Computed values

According to vdW-DF2, ordered Sn0.25Si0.75 (space group P-4m2, #115) has a lowest optical-branch frequency at the BZ center (negative for an imaginary mode) of 108.3 cm⁻¹.
When NbO (Pm-3m) is measured, the volume is 12.44 Å³/atom (diffraction). At the GGA-PBE level, NbO (niobium(II) oxide) (space group Pm-3m, #221) shows an average volume per atom of 12.6 A^3/atom.
According to HSE, lead vanadium oxide (PbVO3) (space group P4mm, #99) has a maximum local spin moment of 1.010 μB.
At the LAK level, Co3MoGeSi3 (space group R3, #146) (at 6 GPa) (remark: doubtful: the average over energy may be far from the value at the Fermi level itself, and can even change the other way) shows a density of states within about 0.2 eV of the Fermi energy of 0.676 states/eV per atom.
In experiments on unstrained TlBiS2 (R-3m), the band gap is 0.4 eV. According to HSE06@PBE, TlBiS2 (thallium bismuth disulfide) (space group R-3m, #166) (+1.5% biaxial strain in the (0001) plane, other dimensions held) has a theoretical minimum direct band gap of 0.950 eV.
According to GGA-PBE, intermetallic BeTm2Co2Zn (space group P2_1/m, #11) (remark: 4f levels left out) has a theoretical E_g sampled on the k-grid (possibly larger than the full-zone gap, set to 0 when less than 0.1 eV) of 0.00 eV.
At the GGA-PBEsol level, cubic titanium(IV) carbide (+3% biaxial strain in the (111) plane) shows a DOS at the Fermi level of 0.159 states/eV per atom, an E_strain of 28.20 meV atom⁻¹ and a mean in-plane stress (negative in compression) of 14.81 GPa.
At the GGA-PBEsol level, elpasolite Cs2KScCl6 (space group Fm-3m) shows an average volume per atom of 31.6 A^3/atom.
Experimentally, AgZn (Pm-3m) has a Debye temperature of 217.1 K (polycrystal, calorimetric, adiabatic calorimetry). At the LDA level, AgZn (space group P-6m2) shows an aggregate compressional wave velocity V_P of 4.244 km/s, a transverse elastic wave velocity in the polycrystal of 1.987 km/s and an elastic Debye temperature θ_D of 270.0 K.
At the PET-OMat-S+D3(BJ) (machine-learned potential) level, Al2SiO5 (space group Cmcm, #63) shows an E − E(P-1) of 94.30 meV atom⁻¹.
According to PW91, intermetallic TiWCo4 (space group F-43m, #216) has a magnetization M of 0.26 μB per atom.
At the GGA-PBE level, Tl6AsSbO6 (space group Cm, #8) shows a formation energy of -0.85 eV atom⁻¹.
According to WC, Li8TiO6 (space group R-3) (at 9 GPa) has a direction-averaged hole mass m_h (harmonic mean) of 1.166 m0.
At the LAK level, cobalt nickel silicide (CoNi2Si6) (space group Immm, #71) shows an average volume per atom of 12.9 A^3/atom.
At the GGA-PBE level, intermetallic FeCo2Ni (space group C2/m, #12) (+3% uniaxial strain along [010]) shows a magnetization M of 1.66 μB per atom.
In experiments on ZrSiO4 (phase not stated), the formation enthalpy is -2033.4 kJ/mol, or -3.5125 eV/atom (298 K). At the MACE-MPA-0+D3(BJ) (machine-learned potential) level, ZrSiO4 (space group Pmc21) shows a formation energy of -3.11 eV atom⁻¹.
At the SCAN level, MoPI (space group P-6m2) (at 6 GPa) shows a density of states within about 0.2 eV of the Fermi energy of 0.528 states/eV per atom.
At the GGA-PBE level, Fe5ZnO8 (space group F-43m) (+2.4% uniaxial strain along [110]) shows a ρ_calc of 5.140 g/cm3, a nearest-neighbor distance averaged over all atoms of 1.964 Å, a d_min(Zn–first shell) of 1.970 Å, a longest Zn bond length in the first coordination shell of 1.977 Å and a mean lateral strain ε_lat of -0.809 %.
At the PBEsol+SOC level, an atomically thin sheet of SnSSe (+1.5% biaxial strain in its plane) (remark: doubtful) shows a direction-averaged hole mass m_h (harmonic mean) of 0.338 m0.
At the SevenNet-l3i5 (machine-learned potential) level, InGa2AlO6 (space group R3) shows a compression modulus of 187 GPa.
At the GW (G0W0@PBE) level, rhombohedral perovskite potassium metaniobate (+1% uniaxial strain along [11-20], other dimensions held) shows a theoretical minimum direct band gap of 4.909 eV.
At the PBE+D3(BJ) level, ordered Hf0.25Zr0.75Se2 (space group P-3m1, #164) (+1.6% biaxial strain in the (0001) plane, other dimensions held) shows a lowest optical-branch frequency at the BZ center (negative for an imaginary mode) of 57.02 cm⁻¹.
At the GGA-PBE level, strontium hafnium manganese oxide (Sr2HfMnO6) (space group P4/mmm, #123) (-3% uniaxial strain along [001], other dimensions held) (remark: not the ground state) shows a nearest-neighbor distance averaged over all atoms of 2.091 Å, a d_min(Hf–first shell) of 2.019 Å and a longest Hf bond length in the first coordination shell of 2.022 Å.
At the WC level, intermetallic MnFe3 (space group P4/mmm, #123) (remark: doubtful: it includes the strain energy of another functional's geometry) shows an E − E(Cmmm) of 8.48 meV atom⁻¹.